DFT results

## monoclinic C7H9BrCuN [C2/c]
r2SCAN+rVV10 results
energy above the convex hull: 156 meV per atom
E_coh: 4.61 eV/atom
theoretical density: 2.18 g cm⁻³

## GdTbAg2Se4 [Cmm2]
DFT-HSE06 results
remark: 4f levels left out
calculated energy gap: 1.82 eV

## monoclinic BrCoI3K2 [P2_1/m]
r2SCAN+U+rVV10 results
shortest Co–Br distance: 2.40 Å
shortest Co–I distance: 2.60 Å
shortest K–Br distance: 3.28 Å

## monoclinic In2S3 [Cc]
r2SCAN+rVV10 results
stiffness coefficient c46: -7.9 GPa

## hexagonal RuTa3Zr2 [P6_3/mmc]
DFT-r2SCAN results
Bader volume averaged over Zr sites: 15.7 Å^3
Bader volume averaged over Ta sites: 20.2 Å^3
Bader volume averaged over Ru sites: 23.6 Å^3

## orthorhombic Al5As3Se3 [Pmm2]
DFT-r2SCAN results
formation energy per atom: -0.79 eV/atom

## monoclinic F8Mn2Zr [C2/m]
r2SCAN+U results
formation energy per atom: -3.41 eV/atom

## monoclinic As2MgS4 [C2/m]
r2SCAN+rVV10 results
stiffness coefficient c46: -4.1 GPa

## monoclinic Na2SbSe4Y [P2/m]
r2SCAN+rVV10 results
shortest Sb–Se distance: 2.87 Å
shortest Y–Se distance: 2.87 Å
shortest Na–Se distance: 2.99 Å

## rhombohedral Ca3PSb [R3c]
r2SCAN+rVV10 results
atomic volume: 31.0 Å^3/atom

## monoclinic Ca2MgS4Sc [P2/m]
DFT-r2SCAN results
Bader volume averaged over Ca sites: 12.9 Å^3
Bader volume averaged over Mg sites: 5.8 Å^3
Bader volume averaged over Sc sites: 11.0 Å^3
Bader volume averaged over S sites: 29.5 Å^3

## cristobalite-like BO4P
r2SCAN shifted to the HSE06 gap results
refractive index n (λ → ∞): 1.58
ε∞: 2.48
n at 589 nm: 1.58
optical birefringence (λ → ∞): 0.012
birefringence value (Δn) at λ = 589 nm: 0.013
Vd: 100
expt.: refractive index = 1.597 (high-cristobalite type, at 589 nm, mean index), electronic permittivity = 2.7 (tetragonal I-4, single crystal, in the basal plane, 300 K, FTIR reflectivity), size of the birefringence = 0.0056 (at 589 nm)